DFT results

rhombohedral rubidium yttrium sulfide RbYS2 (R-3m) by HSE06@PBE → calculated largest eigenvalue gap in the neighborhood of the Fermi level 3.380 eV, calculated energy of the lowest unoccupied state relative to the highest occupied state 3.380 eV [measured: RbYS2 (R-3m): band gap = 4.04 eV (doped, band edge in photoluminescence excitation)]
orthorhombic Ca3Nb3Ir6Al2Zn (F222) by PBEsol+SOC → average volume per atom 18.9 Å3/atom
monoclinic sodium silver gold carbide Na3AgAu2C6 (C2/m) by PBEsol (remark: doubtful) → orientationally averaged electronic relative permittivity ε_r,∞ 4.846, orientationally averaged refractive index in the long-wavelength limit 2.201
trigonal TaSn2SSe5 (P3m1), neutral selenium vacancy (V_Se) (site 4 of 5), 36-atom cell by optB88-vdW → density of states within about 0.4 eV of the Fermi energy 0.314 states/eV per atom
monoclinic intermetallic Ti5Pt (P2/m) by PBEsol → density of states within about 0.4 eV of the Fermi energy 1.335 states/eV per atom, isotropic shear modulus μ (Hill approximation) 38.24 GPa, aggregate Young's modulus Y (VRH) 105.4 GPa, VRH Poisson's ratio 0.378, v_L (polycrystal) 5.074 km s⁻¹, isotropic aggregate V_S 2.251 km s⁻¹
tetragonal intermetallic Hf3Sc3Ru4Ga2 (I4/mmm) by TM → ΔH_f -0.69 eV atom⁻¹
orthorhombic intermetallic NiAu4Cu3Sn4 (Pmmm), neutral tin interstitial (Sn_i), 24-atom cell, from the pure elements by WC (remark: doubtful: it includes the strain energy of another functional's geometry) → energy of formation 2.29 eV
Mg2Ru2Sn (P4/mbm), (100) surface, 13.2 Å film by r2SCAN+SOC → density of states within about 0.2 eV of the Fermi energy 0.836 states/eV per atom
rhombohedral lead tin sulfide PbSnS2 (R-3m), gallium dopant on a tin site (Ga_Sn), 1 in 8 by PET-OMat-S (machine-learned potential) → substitutional energy 0.39 eV
Hf2TiO6 (P42/mnm), (001) surface, 4.7 Å film by HISS → ionization potential 5.56 eV
monoclinic ThPo2Br2(110) surface (C2/m), 11.8 Å film by PBEsol → surface formation energy 0.23 J m-2
AgInSbS4 (Imma) by BEEF-vdW → density of states within about 0.4 eV of the Fermi energy 0.338 states/eV per atom
Ti2Ni2Ga (P4/mbm), neutral Ni vacancy, 30-atom cell, from the pure elements by PET-OMat-S (machine-learned potential) → energy of formation 1.05 eV
Ti5In (Amm2), (010) surface, 7.3 Å film by r2SCAN → work function φ 3.36 eV
monoclinic Ca3La6BC2Sn3 (C2/m) by r2SCAN → ΔH_f -0.54 eV atom⁻¹
trigonal intermetallic HfCuZn (P31m), indium dopant on a zinc site (In_Zn), 1 in 9 by PBEsol → substitutional energy 0.12 eV